AlBaGeH (P3m1, no. 156) by r2SCAN -> volume 22 Å³ per atom; vs experimental value: volume = 21.32 Å³/atom (300 K, diffraction)
MnNi (Pnma, no. 62) by r2SCAN -> volume 12 Å³ per atom; vs experimental value: MnNi (P4/mmm): volume = 11.89 Å³/atom (diffraction)
Ba2CuIrO6 (I4/mmm, no. 139) by r2SCAN -> volume 13 Å³ per atom
Li3O6SbZn2 (C2/m, no. 12) by r2SCAN -> volume 10 Å³ per atom
BIr2O5 (C2/c, no. 15) by PBEsol -> volume 10 Å³ per atom
CsLiMn2Sb2 (I4mm) by HSE06 -> volume 30 Å³ per atom
FeF2 (iron(II) fluoride) (C2/m, no. 12) by r2SCAN+U -> volume 13 Å³ per atom; vs experimental value: FeF2 (P42/mnm): volume = 12.17 Å³/atom (diffraction)
laurite (ruthenium disulfide) by r2SCAN -> volume 15 Å³ per atom; vs experimental value: volume = 14.72 Å³/atom (diffraction)